First-principles data

Ba2IrZnN in P4/mmm, [110] axis strained uniaxially by -1% | HISS (remark: without LO-TO splitting) | highest zone-center phonon frequency: 812 cm⁻¹
AgInTe2 in I-42m, +0.5% biaxial strain in the (110) plane | r2SCAN | volume: 35.4 Å³ per atom [experiment: unstrained AgInTe2 (I-42d): volume = 33.02 Å³/atom (diffraction)]
ZrAl2Si in I4/mmm | MS1 | formation energy: -0.43 eV per atom
W6PtAl in Pm-3 | HSE12s (remark: without LO-TO splitting) | highest zone-center phonon frequency: 345 cm⁻¹
PtRh4Ti5 in P4/mmm | PET-OMat-S (machine-learned potential) | formation energy: -0.74 eV per atom
CdO in Fm-3m, -2.25% biaxial strain parallel to (110) | r2SCAN | energy relative to the unstrained cell: 9.025 meV/atom | mean in-plane stress, positive in tension: -4.978 GPa | density of states within about 0.2 eV of the Fermi level: 0.035 states/eV per atom
SrGe4O9 in C2 | HSE06 | computed band gap: 5.04 eV
inverse Heusler Fe2CoSi, -0.75% biaxial strain parallel to (001) | HSE06 (remark: doubtful: the cells may be in different spin or electronic states, so their differences needn't come from the stated change) | density of states within about 0.2 eV of the Fermi level: 0.131 states/eV per atom | spin polarisation near the Fermi level: 80.14 % | largest spin moment on one atom: 3.182 μB | energy relative to the unstrained cell: -52.60 meV/atom | mean in-plane stress, positive in tension: 2.909 GPa
ScSb3Se2Te4 in R3m | HSE06+D3(BJ) (remark: doubtful: it includes the strain energy of another functional's geometry) | formation energy: -0.52 eV per atom
TiCuAl in P4/nmm | AM05 | density of states within about 0.2 eV of the Fermi level: 0.621 states/eV per atom
InBiO4 in P2/c, +1.5% biaxial strain parallel to (001) | PET-OMAD-S (machine-learned potential) | energy relative to the unstrained cell: 3.883 meV/atom | mean in-plane stress, positive in tension: 3.145 GPa
NaCdClBr2 in P21/m | MACE-MPA-0 (machine-learned potential) | shear modulus (Hill average): 6.05 GPa | Young's modulus (Hill average): 15.85 GPa | Poisson's ratio (Hill average): 0.309 | longitudinal speed of sound in a polycrystal: 2.435 km/s | transverse speed of sound in a polycrystal: 1.279 km/s | elastic Debye temperature: 137.5 K
Sb6GaP4As3 in R3m, using the In6GaP4As3 cell parameters | HISS | computed band gap: 0.00 eV
BaTiP2S8 in P-3 | r2SCAN | volume: 22.2 Å³ per atom
Zr3Ti6CN2 in C2/m | HISS | computed band gap: 0.00 eV
SrSe4 in Cmmm | r2SCAN+rVV10 | density of states within about 0.2 eV of the Fermi level: 0.498 states/eV per atom
rock-salt SrSe in Fm-3m | PBEsol | volume: 29.7 Å³ per atom [experiment: volume = 30.23 Å³/atom (diffraction)]
SrCuBiF in P4/nmm | r2SCAN (remark: doubtful) | lowest optical phonon at the zone centre (negative if imaginary): 45.30 cm⁻¹
VAu5 in P4/mmm | PBEsol (remark: not the ground state; doubtful) | bulk modulus: 180 GPa
zinc-blende BeS, -0.5% biaxial strain parallel to (111) | DD-RSH-CAM | computed smallest direct gap: 7.348 eV
KNa2CaH5 in Immm | PBEsol (remark: doubtful) | hole mass (harmonic mean over directions): 1.420 m_e
Ba2LaBiO6 in C2/m, [010] axis strained uniaxially by -1.5% | r2SCAN (remark: without LO-TO splitting) | highest zone-center phonon frequency: 653 cm⁻¹
Hf3Co6AlIn2 in Immm | PBEsol | volume: 14.1 Å³ per atom
Ta2PtAl3 in P63/mmc, on the lattice of Ta2NiAl3 | HSEsol+SOC | computed band gap: 0.00 eV